| Formula | Space group | Case | Method | Remark | Result | experimental value |
|---|---|---|---|---|---|---|
| MgCdZnHgSe4 | Pm | 2 + 2 superlattice | PET-OMAD-S (machine-learned potential) | - | volume 26.2 Å³ per atom | - |
| C15 TaV$_{2}$ | Fd$\bar{3}$m | - | DFT (PBEsol) | - | volume 14.6 Å³ per atom | volume 15.29 Å³/atom (diffraction) |
| Nb2Cr3Co | R-3m | - | r2SCAN meta-GGA | doubtful: it includes the strain energy of another functional's geometry | formation energy 0.14 eV per atom | - |
| Al2 Ca2 Ga2 Ge1 Sn1 | Cmm2 | 2:2 superlattice | vdW-DF2 | - | computed bandgap energy 0.00 eV | - |
| Sc4Hf2TlIn | P4/mmm | 1 + 1 superlattice | TPSS | doubtful: it includes the strain energy of another functional's geometry | formation energy -0.19 eV per atom | - |
| O4 Ti1 Zr1 | Pmmm | 1:1 superlattice | HSE06+BSE | - | binding energy of the lowest Q = 0 exciton 0.450 eV; index of refraction n at a wavelength of 589 nm accounting for electron-hole attraction 2.480 | O4 Ti1 Zr1 (Pbcn): refractive index 2.2 (film, at 500 nm) |
| rock-salt PbSe | Fm-3m | - | HISS | - | volume 29.1 Å³ per atom | volume 28.71 Å³/atom (diffraction) |
| Fe2 Mg1 Nb1 | Fm$\bar{3}$m | - | MACE-MPA-0 (machine-learned potential) | - | B$_{0}$ 156 GPa | - |
| 1T-MnSe$_{2}$ | - | - | mBEEF | doubtful: it includes the strain energy of another functional's geometry | formation energy -0.52 eV per atom | MnSe2 (Pa-3): formation enthalpy -0.578 eV/atom |
| Ag1 Cu1 N4 P2 | P222$_{1}$ | 2:2 superlattice | DFT (PBEsol) | doubtful: two programs disagree under PBEsol | formation energy -0.21 eV per atom | - |
| Co2 Cu1 In4 Ni1 | Pmm2 | - | HSE06 hybrid DFT | doubtful | formation energy -0.04 eV per atom | - |
| Co1 Fe3 Mo1 | Cm | - | r2SCAN meta-GGA | doubtful | formation energy 0.05 eV per atom | - |
| Co2 Mg1 Si1 Sn1 Zn3 | P3m1 | 1:1 superlattice | MACE-MPA-0 (machine-learned potential) | - | B$_{0}$ 118 GPa | - |
| NbZnCd2 | P4/mmm | - | RPA@r2SCAN | doubtful: it includes the strain energy of another functional's geometry | formation energy 0.02 eV per atom | - |
| Na4SiGeO6 | Cm | 2 + 2 superlattice | r2SCAN meta-GGA | - | electron effective mass m* 0.48 mₑ | - |
| Al1 Co1 Mn1 Rh1 | F$\bar{4}$3m | - | r2SCAN meta-GGA | - | elastic stiffness coefficient c$_{44}$ 133.1 GPa; highest zone-center phonon frequency of the computed cell 321.3 1/cm; largest on-site spin moment 3.397 Bohr magnetons; orbital magnetic moment μ$_{L}$ of the most magnetic species 0.023 Bohr magnetons; ν$_{H}$ 0.250; longitudinal wave speed c$_{L}$ in a polycrystal 6.208 km/s | - |